DFT results

| crystal | symmetry | case | functional | result | expt. |
|---|---|---|---|---|---|
| ZnGa2GeN4 | Pmn21 | temperature: 300 | DFT (r2SCAN) | r2SCAN BTE lattice thermal conductivity along c at 300 K 94.57 W m⁻¹ K⁻¹ | - |
| Nb2CSb | R3m, #160 | - | r2SCAN, with independent particles | film extinction coefficient at 193 nm 2.68; index of refraction of the film at 193 nm 2.02 | - |
| Cs2HgCd4SnSe8 | C2/c, #15 | - | r2SCAN+rVV10 | D_calc 5.40 g/cm³; signed distance to the hull of all other phases (positive above) -2 meV atom⁻¹; cohesion energy 2.86 eV atom⁻¹ | - |
| HfMoTe2SeS | P-3m1 | temperature: 300, bands: hse06 | Boltzmann transport with scattering in proportion to the density of states (r2SCAN's bands fitted to HSE06's, with spin-orbit coupling) | thermopower of the undoped material at 300 K with DOS-proportional scattering -148 uV/K | - |
| Co6Al5Si | Cmmm, #65 | - | DFT (r2SCAN) | D_calc 6.39 g/cm³; signed distance to the hull of all other phases (positive above) -7 meV atom⁻¹; cohesion energy 4.79 eV atom⁻¹; N(E_F) 0.23 per eV per atom | - |
| six-layer hexagonal barium ruthenium trioxide | - | - | r2SCAN+DMFT at 600 K, paramagnetic, with an assumed rate for phonons | DMFT resistivity at 600 K 284 μΩ cm | - |
| LiMgIn3As4(114) surface | P-4m2, #115 | - | r2SCAN+rVV10 | E_surf 0.69 J/m2 | - |
| hafnium titanate(10-1) surface | P21, #4 | - | DFT (r2SCAN) | E_surf 1.24 J/m2 | - |
| Gd2Y2O4TeCl2 | I4/mmm, #139 | - | DFT (r2SCAN) | cell volume per atom 18.2 Å³ per atom | - |
| AgAuInSb | P3m1 | - | DFT (r2SCAN) | E_f -0.10 eV atom⁻¹ | - |
| wurtzite boron monoarsenide | - | carriers: holes | PBEsol, with HSE06's band energies | acoustic scattering fraction of the p-type resistivity ρ_ac/ρ (nearest 5%) 50 %; hole DOS effective mass from the HSE06 band structure 0.33 m_e | - |
| Cs4Cu6O5 | P-62c, #190 | - | r2SCAN+U | bulk modulus K 24 GPa | - |
| antifluorite diberyllium carbide | - | - | r2SCAN+rVV10 | G-modulus 244 GPa; elastic modulus (E) 526 GPa | Young's modulus 314.4 GPa (CaF2 type) |
| lead palladium oxide | I4/mmm, #139 | - | DFT (r2SCAN) | D_calc 8.10 g/cm³; signed distance to the hull of all other phases (positive above) 40 meV atom⁻¹; cohesion energy 4.04 eV atom⁻¹ | - |
| Ac2Rh3PdGe4 | P-4m2 | (103) surface | DFT (r2SCAN) | E_surf 0.97 J/m2 | - |
| ScAl3N4 | P3m1 | - | hybrid DFT (HSE06) | cell volume per atom 10.9 Å³ per atom | - |
| Ba5Pd4S | Immm, #71 | - | DFT (r2SCAN) | D_calc 6.00 g/cm³; signed distance to the hull of all other phases (positive above) 33 meV atom⁻¹; cohesion energy 3.88 eV atom⁻¹; N(E_F) 0.12 per eV per atom | - |
| KTmO2 | R-3m, #166 | - | hybrid DFT (HSE06) | E_f -2.89 eV atom⁻¹ | - |
| Sc2PS | R-3m, #166 | - | DFT (r2SCAN) | net spin moment 0.00 μ_B/atom | - |
| CoNiBe6 | Fm-3m, #225 | - | DFT (r2SCAN) | E_f -0.21 eV atom⁻¹ | - |
| MgNbCoB6 | Pmma, #51 | - | DFT (PBEsol) | D_calc 5.11 g/cm³; signed distance to the hull of all other phases (positive above) 45 meV atom⁻¹; N(E_F) 0.30 per eV per atom | - |
| PbSn2O6 | Pbcn, #60 | - | DFT (r2SCAN) | D_calc 8.01 g/cm³; signed distance to the hull of all other phases (positive above) 22 meV atom⁻¹; cohesion energy 4.48 eV atom⁻¹ | - |
| lutetium orthophosphate | Cmcm, #63 | - | DFT (r2SCAN) | cell volume per atom 11.6 Å³ per atom | LuPO4 (I41/amd): volume 11.45 Å³/atom (diffraction) |
| wurtzite manganese monoxide | P63mc, #186 | - | DFT (r2SCAN) | G-modulus 23 GPa; elastic modulus (E) 66 GPa | MnO (cubic, Fm-3m): Young's modulus 173 GPa (polycrystal, 293 K); MnO (rock salt, Fm-3m): shear modulus 68.9 GPa (303 K, Hill average of single-crystal constants, resonance) |
| Sr3PbSeS3 | P4/nmm, #129 | - | G0W0 from r2SCAN (with r2SCAN's spin-orbit coupling added) | calculated E_g^dir (G0W0+SOC) 1.28 eV; smallest vertical gap minus band gap by single-shot GW including spin-orbit effects 0.00 eV | - |
| MgGa2Ge2As2 | R-3m, #166 | - | r2SCAN+rVV10 | G-modulus 42 GPa; elastic modulus (E) 106 GPa | - |
| Be2Si2As3P | C2 | - | DFT (r2SCAN) | D_calc 3.73 g/cm³; signed distance to the hull of all other phases (positive above) 4 meV atom⁻¹; cohesion energy 3.94 eV atom⁻¹ | - |
| Ba3Hf2O7 | I4/mmm, #139 | - | r2SCAN, of the electrons alone, at long wavelengths | birefringence magnitude 0.012; refraction index 2.040 | - |
| CdInPS | R3m, #160 | - | HSE06 with spin-orbit coupling where it matters, at 300 K | conduction-band DOS effective mass from HSE06 0.12 m_e | - |
| Nb7MoC8 | Fm-3m | - | DFT (r2SCAN) | cell volume per atom 11.1 Å³ per atom | - |
| pyrite-type PtSb2 | Pa-3 | - | r2SCAN+rVV10 | bulk modulus K 123 GPa | - |
| Cr2Te2Se | R-3m, #166 | - | r2SCAN+rVV10 | D_calc 6.11 g/cm³; signed distance to the hull of all other phases (positive above) 52 meV atom⁻¹; cohesion energy 3.55 eV atom⁻¹ | - |